When SrAl2HfO6 in P4/mmm (at 6 GPa) is calculated with PBE, the conduction-band effective mass is 0.57 m_0.
When ordered Ge0.25Si0.75 in No. 115 (using the SnSi3 cell parameters) is calculated with PET-OMAD-S (machine-learned potential), the wavenumber of the lowest-lying optical phonon at the Brillouin zone centre (negative if imaginary) is 133.7 1/cm.
When LuGaO3 in No. 8 is calculated with vdW-DF-cx (remark: doubtful: the cells may differ in a second way, such as a distortion that only some of them made, so their differences needn't come from the stated change), the volume per atom is 11.6 Å³ per atom.
We ran MACE-MPA-0 (machine-learned potential) on MoCr2O9 in No. 65 and found that its volume per atom is 14.5 Å³ per atom.
When L12 MnPd3 in Pm-3m is calculated with r2SCAN+rVV10, the enthalpy of formation is -0.37 eV atom⁻¹.
When LaBi3 in Pm-3m is calculated with PBE (remark: doubtful), the electronic density of states near the Fermi level (within about 0.2 eV) is 0.609 states/eV per atom and the average v_F is 6.991 10⁵ m/s.
When Mg2Bi in Fm-3m is calculated with r2SCAN (remark: without LO-TO splitting), the highest optical phonon frequency at Γ is 152 1/cm.
When wurtzite InP in P63mc (+1.6% uniaxial strain along [1-100], other dimensions held) is calculated with Vashishta (force field), the wavenumber of the lowest-lying optical phonon at the Brillouin zone centre (negative if imaginary) is 78.66 1/cm.
We ran PBE on bismuth (Bi) in No. 129 (at 1.5 GPa) and found that its computed E_gap is 0.00 eV. Experiment gives Bi (phase not stated) a band gap of 0.8 eV (monolayer, planar honeycomb bonded to SiC(0001), topologically nontrivial gap).
We ran PBE on Nb4Fe5Co3 in P63/mmc and found that its largest atomic spin magnetic moment is 1.460 μ_B.
We ran PBEsol on CaFe2P2 in I4/mmm and found that its volume per atom is 13.9 Å³ per atom. When it is measured, the volume is 14.84 Å³/atom (diffraction).
We ran PBEsol on ordered SrHf0.5Ti0.5O3 in No. 25 (remark: doubtful) and found that its lattice parameter c is 4.079 angstrom and its average of the 6 shortest interatomic distances from the Hf site is 2.044 angstrom.